Compound & Space group & Case & Theory & Result & observed \\
\hline
tetragonal HfZr₄N₅ & I4/mmm, no. 139 & +0.75% biaxial strain in the (110) plane & r²SCAN & cell length a 3.239 Å; lattice parameter c 23.05 Å; volumetric mass density 8.423 g/cm^3; mean NN distance 2.270 Å; shortest Zr–X distance (X in the first shell) 2.279 Å; longest Zr–X distance (X = first-shell neighbor) 2.336 Å & - \\
triclinic Cd₄ZnHgTe₆ & P1, no. 1 & - & HSE06 & cell length a 7.949 Å; lattice constant b 7.946 Å; lattice parameter c 7.953 Å; volumetric mass density 5.995 g/cm^3; mean NN distance 2.766 Å & - \\
monoclinic CaBiSe₂Br & C2/m, no. 12 & -1.5% biaxial strain in the (001) plane & r²SCAN & cell length a 13.73 Å; lattice constant b 4.114 Å; lattice parameter c 10.66 Å; volumetric mass density 5.375 g/cm^3; mean NN distance 2.808 Å; shortest Se–X distance (X in the first shell) 2.730 Å & - \\
orthorhombic PtNi & Pmmn, no. 59 & - & PBEsol & cell length a 2.671 Å; lattice constant b 3.688 Å; lattice parameter c 5.250 Å; volumetric mass density 16.30 g/cm^3; mean NN distance 2.511 Å; shortest Pt–X distance (X in the first shell) 2.511 Å & - \\
orthorhombic InGaS₃ & Cmc2₁, no. 36 & -2.4% biaxial strain in the (010) plane & r2SCAN+D3(BJ) & cell length a 3.672 Å; lattice constant b 19.58 Å; lattice parameter c 6.005 Å; volumetric mass density 4.317 g/cm^3; mean NN distance 2.309 Å; shortest S–X distance (X in the first shell) 2.208 Å & InGaS3 (Cmc21): a = 3.811, b = 19.06, c = 6.194 Å (on the paper's own axes) \\
BaCaAl4Se4Te4 & C222 & -0.75% uniaxial strain along [010] & r²SCAN & cell length a 6.522 Å; lattice constant b 11.57 Å; lattice parameter c 11.48 Å; volumetric mass density 4.259 g/cm^3; mean NN distance 2.600 Å; shortest Al–X distance (X in the first shell) 2.388 Å & - \\
hexagonal WSe₂ & P-6m2, no. 187 & -1.5% biaxial strain in the (0001) plane & HSE06+D3 & cell length a 3.217 Å; lattice parameter c 20.39 Å; volumetric mass density 9.315 g/cm^3; mean NN distance 2.506 Å; shortest W–X distance (X in the first shell) 2.505 Å; longest W–X distance (X = first-shell neighbor) 2.506 Å & unstrained WSe2 (2H, P63/mmc): density 9.35 g/cm³ \\
orthorhombic CTe₂ & Cmce, no. 64 & at 1.5 GPa & r2SCAN+D3(BJ) & cell length a 6.491 Å; lattice constant b 6.014 Å; lattice parameter c 9.086 Å; volumetric mass density 5.004 g/cm^3; mean NN distance 1.909 Å; shortest C–X distance (X in the first shell) 1.909 Å & - \\
orthorhombic Al₈N₂P₄SbAs & Amm2, no. 38 & -2.25% uniaxial strain along [001] & r²SCAN & cell length a 7.704 Å; lattice constant b 7.525 Å; lattice parameter c 10.14 Å; volumetric mass density 3.190 g/cm^3; mean NN distance 2.161 Å; shortest P–X distance (X in the first shell) 2.332 Å & - \\
orthorhombic MoCr₂C & Cmcm, no. 63 & +1.5% uniaxial strain along [100] & r²SCAN & cell length a 2.974 Å; lattice constant b 8.495 Å; lattice parameter c 6.669 Å; volumetric mass density 8.357 g/cm^3; mean NN distance 2.141 Å; shortest Mo–X distance (X in the first shell) 2.297 Å & - \\
trigonal Pb₅CdSe₃Te₃ & P3m1, no. 156 & -3% biaxial strain in the (11-20) plane & HSE06 & cell length a 4.372 Å; lattice parameter c 21.01 Å; volumetric mass density 8.189 g/cm^3; mean NN distance 2.964 Å; shortest Pb–X distance (X in the first shell) 2.929 Å; longest Pb–X distance (X = first-shell neighbor) 3.263 Å & - \\
Cu2ZnGaTe4 & I-4 & -1% uniaxial strain along [100] & r²SCAN & cell length a 5.964 Å; lattice parameter c 12.07 Å; volumetric mass density 5.975 g/cm^3; mean NN distance 2.570 Å; shortest Zn–X distance (X in the first shell) 2.631 Å; longest Zn–X distance (X = first-shell neighbor) 2.633 Å & - \\
orthorhombic LiMgFeO₃ & Imm2, no. 44 & - & r²SCAN & cell length a 2.955 Å; lattice constant b 4.076 Å; lattice parameter c 8.922 Å; volumetric mass density 4.176 g/cm^3; mean NN distance 2.035 Å & - \\
rhombohedral Sr₂SiGeH₁₂ & R-3m, no. 166 & -1.2% biaxial strain in the (0001) plane & HSE06 & cell length a 6.601 Å; lattice parameter c 12.54 Å; volumetric mass density 3.033 g/cm^3; mean NN distance 1.735 Å; shortest Si–X distance (X in the first shell) 1.590 Å; longest Si–X distance (X = first-shell neighbor) 1.590 Å & - \\
rhombohedral Ag₃CuBr₈ & R-3m, no. 166 & - & r²SCAN & cell length a 9.452 Å; lattice parameter c 11.87 Å; volumetric mass density 5.568 g/cm^3; mean NN distance 2.596 Å; shortest Br–X distance (X in the first shell) 2.523 Å; longest Br–X distance (X = first-shell neighbor) 2.743 Å & - \\
rhombohedral Cu₅Ge & R32, no. 155 & +1.5% uniaxial strain along [11-20] & r²SCAN & cell length a 4.446 Å; lattice parameter c 12.54 Å; volumetric mass density 8.958 g/cm^3; mean NN distance 2.550 Å; shortest Cu–X distance (X in the first shell) 2.546 Å; longest Cu–X distance (X = first-shell neighbor) 2.602 Å & - \\
tetragonal Ba₄Zr₃TiO₁₂ & P4/mmm, no. 123 & at 8 GPa & r²SCAN & cell length a 4.106 Å; lattice parameter c 16.34 Å; volumetric mass density 6.408 g/cm^3; mean NN distance 2.194 Å; shortest O–X distance (X in the first shell) 1.908 Å; longest O–X distance (X = first-shell neighbor) 2.101 Å & - \\
monoclinic C₂H₅Cl & P2₁/c, no. 14 & at 3 GPa & r2SCAN+D3(BJ) & cell length a 4.952 Å; lattice constant b 9.113 Å; lattice parameter c 7.123 Å; volumetric mass density 1.589 g/cm^3; mean NN distance 1.176 Å; shortest H–X distance (X in the first shell) 1.083 Å & C2H5Cl (P21/c): a = 5.282, b = 9.815 Å (single crystal, 100 K, single-crystal X-ray diffraction, on the paper's own axes) \\
monoclinic HgZn₃SSe₃ & Cm, no. 8 & +2.4% biaxial strain in the (001) plane & r²SCAN & cell length a 13.75 Å; lattice constant b 4.121 Å; lattice parameter c 6.895 Å; volumetric mass density 5.777 g/cm^3; mean NN distance 2.445 Å; shortest Zn–X distance (X in the first shell) 2.358 Å & - \\
trigonal LaAlSi₂ & P-3m1, no. 164 & - & PBEsol & cell length a 4.154 Å; lattice parameter c 11.29 Å; volumetric mass density 4.372 g/cm^3; mean NN distance 2.620 Å & a = 4.196, c = 11.437 Å (diffraction) \\
orthorhombic CS₂ & Cmce, no. 64 & - & HSE06+D3 & cell length a 6.636 Å; lattice constant b 5.610 Å; lattice parameter c 9.511 Å; volumetric mass density 1.428 g/cm^3; mean NN distance 1.542 Å; shortest S–X distance (X in the first shell) 1.542 Å & a = 6.344, b = 5.524, c = 8.997 Å (single crystal, 143 K, single-crystal X-ray diffraction, on the paper's own axes), density 1.554 g/cm³ \\
rhombohedral Sc₄AgGa₂In & R-3m, no. 166 & at 8 GPa & r²SCAN & cell length a 4.703 Å; lattice parameter c 23.15 Å; volumetric mass density 6.087 g/cm^3; mean NN distance 2.831 Å; shortest Sc–X distance (X in the first shell) 2.812 Å; longest Sc–X distance (X = first-shell neighbor) 3.405 Å & - \\
tetragonal Ti₄RuAu & P4/mmm, no. 123 & +1.2% uniaxial strain along [001] & r²SCAN & cell length a 3.031 Å; lattice parameter c 10.57 Å; volumetric mass density 8.371 g/cm^3; mean NN distance 2.740 Å; shortest Ru–X distance (X in the first shell) 2.644 Å; longest Ru–X distance (X = first-shell neighbor) 2.644 Å & - \\
orthorhombic MgTiCdGa & Pmmm, no. 47 & -1.5% biaxial strain in the (010) plane & r²SCAN & cell length a 3.920 Å; lattice constant b 4.138 Å; lattice parameter c 4.288 Å; volumetric mass density 6.072 g/cm^3; mean NN distance 2.850 Å; shortest Ti–X distance (X in the first shell) 2.850 Å & - \\
tetragonal Tl₂SeCl₄Br₂ & I4/mmm, no. 139 & - & HSE06 & cell length a 7.201 Å; lattice parameter c 10.35 Å; volumetric mass density 4.882 g/cm^3; mean NN distance 2.698 Å & - \\
trigonal Li₁₄MnCuO₉ & P3, no. 143 & +1% biaxial strain in the (0001) plane & r²SCAN & cell length a 5.805 Å; lattice parameter c 7.877 Å; volumetric mass density 2.598 g/cm^3; mean NN distance 1.907 Å; shortest Li–X distance (X in the first shell) 1.869 Å; longest Li–X distance (X = first-shell neighbor) 2.523 Å & - \\
orthorhombic Tl₃NbP₂Cl₂ & Fmm2, no. 42 & - & r2SCAN+rVV10 & cell length a 10.52 Å; lattice constant b 11.50 Å; lattice parameter c 7.707 Å; volumetric mass density 5.975 g/cm^3; mean NN distance 2.592 Å & - \\
Cd3Zn2Te4Se & Cm & at 3 GPa & HSE06 & cell length a 14.44 Å; lattice constant b 4.357 Å; lattice parameter c 10.77 Å; volumetric mass density 5.951 g/cm^3; mean NN distance 2.617 Å; shortest Zn–X distance (X in the first shell) 2.444 Å & - \\
tetragonal TaP & I4₁md, no. 109 & +1% uniaxial strain along [001] & r²SCAN & cell length a 3.313 Å; lattice parameter c 11.53 Å; volumetric mass density 11.12 g/cm^3; mean NN distance 2.533 Å; shortest Ta–X distance (X in the first shell) 2.533 Å; longest Ta–X distance (X = first-shell neighbor) 2.534 Å & unstrained TaP (I41md): density 11.143 g/cm³ (X-ray); unstrained TaP (body-centred tetragonal, non-centrosymmetric, I41md): a = 3.32, c = 11.34 Å (single crystal, 300 K, x-ray diffraction) \\
orthorhombic Ti₈SnGeN₄O₂ & Imm2, no. 44 & - & r²SCAN & cell length a 3.040 Å; lattice constant b 23.31 Å; lattice parameter c 5.261 Å; volumetric mass density 5.902 g/cm^3; mean NN distance 2.183 Å; shortest O–X distance (X in the first shell) 2.240 Å & - \\
monoclinic TaNb₁₀ & C2/m, no. 12 & at 10 GPa & r²SCAN & cell length a 16.56 Å; lattice constant b 3.242 Å; lattice parameter c 7.246 Å; volumetric mass density 9.815 g/cm^3; mean NN distance 2.801 Å; shortest Nb–X distance (X in the first shell) 2.793 Å & - \\
Pb3Si3N8 & P-6 & -0.8% biaxial strain in the (0001) plane & HSE06 & cell length a 8.277 Å; lattice parameter c 3.195 Å; volumetric mass density 7.165 g/cm^3; mean NN distance 1.837 Å; shortest Pb–X distance (X in the first shell) 2.066 Å; longest Pb–X distance (X = first-shell neighbor) 2.195 Å & - \\